{"compound": "trigonal YAlO3", "space_group": "P3m1", "system": "-2% equibiaxial strain in (0001)", "method": "HSE06", "calculated band gap [eV]": 4.58}
{"compound": "Li2SnGeSe3S", "space_group": "Cm", "system": "-0.8% biaxial strain in the (100) plane", "method": "SevenNet-0 (machine-learned potential)", "volume [Å³/atom]": 24.5}
{"compound": "orthorhombic IrPd2Al4", "space_group": "Cmmm", "method": "r2SCAN", "phonon-limited resistivity at 300 K [μΩ cm]": 11.1}
{"compound": "PdO2", "space_group": "P-3m1", "method": "LDA", "remark": "doubtful: it relaxed to a cell whose proportions differ from the given one's by over 8%", "energy of formation [eV/atom]": -0.72}
{"compound": "cubic Nb6IrAl", "space_group": "Pm-3", "system": "in the W6IrAl lattice", "method": "AM05", "calculated band gap [eV]": 0.00}
{"compound": "SnSi3Ge2N8", "space_group": "Pm", "method": "PBEsol", "mean electron mass [m_e]": 0.35}
{"compound": "HfGa3", "space_group": "Fmmm", "method": "HSE06", "calculated band gap [eV]": 0.00}
{"compound": "cubic Ti3InN", "space_group": "Pm-3m", "method": "r2SCAN", "lattice constant a [Å]": 4.187, "density [g/cm³]": 6.162, "mean distance to the nearest neighbour [Å]": 2.267, "experimental value": "a = 4.19 Å (powder), density = 6.15 g/cm³ (cubic, X-ray density)"}